Zr3TiS8 (Pmm2) by PBEsol (remark: doubtful: it includes the strain energy of another functional's geometry) → energy of formation -1.29 eV per atom
hexagonal MoSeTe (P-6m2, No. 187) by r2SCAN+rVV10 (remark: doubtful: it includes the strain energy of another functional's geometry) → energy of formation -0.48 eV per atom
Ta3Nb5N8 (P3m1) by MACE-MPA-0 (machine-learned potential) → elastic constant C44 127.2 GPa, Poisson's ratio (Hill average) 0.313, longitudinal speed of sound in a polycrystal 7.729 km/s, transverse speed of sound in a polycrystal 4.035 km/s, elastic Debye temperature 606.0 K
B2 W0.5Mo0.5, ε_biax = -0.75% in the (001) plane by r²SCAN → volume 15.6 Å³ per atom
tetragonal Sr2FeNiO6 (P4/mmm, No. 123) by MACE-MPA-0 (machine-learned potential) → bulk modulus 129 GPa
SnSSe (P63mc) by PBE+D3(BJ) → density of states within about 0.2 eV of the Fermi level 0.384 states/eV per atom
hexagonal Ti2Ga (P63/mmc, No. 194), at 5 GPa by LDA → lowest optical phonon at the zone centre (negative if imaginary) 110.6 cm⁻¹
hexagonal TaC (P63/mmc, No. 194) by LDA → volume 12.6 Å³ per atom [measured: TaC (Fm-3m): volume = 11.04 Å³/atom (diffraction)]
Lu4Bi3P (Pm-3m) by revTPSS → lowest optical phonon at the zone centre (negative if imaginary) 23.22 cm⁻¹
rhombohedral ordered In0.75Al0.25P (R3m, No. 160), ε_biax = -2% in the (0001) plane by revPBE → calculated smallest direct gap 1.176 eV [measured: In0.75Al0.25P (alloy, P63mc): band gap = 2.05 eV (nanostructure, 300 K, cathodoluminescence)]
cubic Fe (Fm-3m, No. 225) by LDA (remark: doubtful) → density of states within about 0.2 eV of the Fermi level 1.564 states/eV per atom, mean Fermi velocity 3.877 10⁵ m/s, shear modulus (Hill average) 207.2 GPa, Young's modulus (Hill average) 519.2 GPa, elastic constant C11 517.1 GPa, elastic constant C12 267.5 GPa [measured: Fe (bcc, Im-3m): Young's modulus = 197 GPa; Fe (α, bcc, Im-3m): shear modulus = 84 GPa]
SC16 AlAs by GFN1-xTB (tight binding) → shear modulus (Hill average) 35.53 GPa, Young's modulus (Hill average) 90.60 GPa, elastic constant C11 115.5 GPa, elastic constant C12 42.84 GPa, elastic constant C44 35.01 GPa, Poisson's ratio (Hill average) 0.275 [measured: AlAs (F-43m): shear modulus = 42.4 GPa, Young's modulus = 116 GPa; AlAs (zincblende, F-43m): Poisson's ratio = 0.26]
Fe2Pt3Ni3 (P4mm), +1% uniaxial strain along [001] by PBEsol (remark: doubtful) → net moment 0.61 μB per atom
tetragonal BaSrZrTiO6 (P42/mmc, No. 131) by PBEsol → mean electron mass 0.58 electron masses
hexagonal Y3CdAlS7 (P63, No. 173), biaxially strained by +1.5% in the (0001) plane, cell otherwise fixed by PBE0@PBE → calculated smallest direct gap 4.091 eV
hexagonal PtAg (P-6m2, No. 187), +0.75% uniaxial strain parallel to [0001] by PBEsol → volume 15.7 Å³ per atom
monoclinic Sn3PtS6Se2 (Cm, No. 8) by r2SCAN+D3(BJ) (remark: doubtful) → mean electron mass 0.59 electron masses
YSc2InN4 (Pmm2) by PBEsol → hole mass (harmonic mean over directions) 0.411 m_e
tetragonal CaVS3 (P4mm, No. 99), antiferromagnetic order between adjacent (100) planes by PBE → net moment 0.00 μB per atom
monoclinic Pb4S2TeSe (Pm, No. 6) by r2SCAN+rVV10 (remark: doubtful) → mean electron mass 0.82 electron masses
orthorhombic PbZrO3 (Pnma, No. 62) by PET-OMat-S+D3(BJ) (machine-learned potential) → volume 14.2 Å³ per atom [measured: PbZrO3 (Pbam): volume = 14.25 Å³/atom (300 K, diffraction)]
CaIn2Se4 (I-4) by PBE → mean electron mass 0.21 electron masses
orthorhombic HfZrW3Ti3Si8 (Pmm2, No. 25), ε_biax = -1.2% in the (001) plane by PBE → density of states within about 0.4 eV of the Fermi level 0.567 states/eV per atom, mean in-plane stress, positive in tension -3.135 GPa
MnP-type NiSi (Pnma, No. 62) by PBE (remark: doubtful: it includes the strain energy of another functional's geometry) → energy of formation -0.48 eV per atom [measured: formation enthalpy = -20.6 kcal/mol (298 K)]
Be3HgO4 (I-42m) by r2SCAN+rVV10 → lowest optical phonon at the zone centre (negative if imaginary) 149.4 cm⁻¹
CuGaO2 (R3m) by SevenNet-0 (machine-learned potential) → shear modulus (Hill average) 21.35 GPa, Young's modulus (Hill average) 60.00 GPa, elastic constant C11 150.9 GPa, elastic constant C12 106.0 GPa, elastic constant C13 77.77 GPa, elastic constant C33 134.5 GPa
hexagonal ordered W0.5Mo0.5S2 (P-6m2, No. 187) by GFN1-xTB (tight binding) (remark: doubtful: it relaxed to a cell whose proportions differ from the given one's by over 8%) → volume 17.3 Å³ per atom
tetragonal HfWO4 (P4/mmm, No. 123) by PBE → density of states within about 0.2 eV of the Fermi level 0.672 states/eV per atom
tetragonal ordered Hf0.25Zr0.75O2 (P-4m2, No. 115), ε_biax = -0.8% in the (001) plane by PBE → mean electron mass 0.89 electron masses
TiAu (Pm-3m), on the lattice of TiZn by PBE (remark: without LO-TO splitting) → top optical phonon 186 cm⁻¹
Co3NiSi4 (R3), +2% biaxial strain in the (11-20) plane by rSCAN → calculated band gap 0.00 eV
SnS2, atomically thin sheet, ε_biax = +2% in plane by MACE-MPA-0 (machine-learned potential) → energy relative to the unstrained cell 8.977 meV/atom, mean in-plane stress, positive in tension 1.707 N/m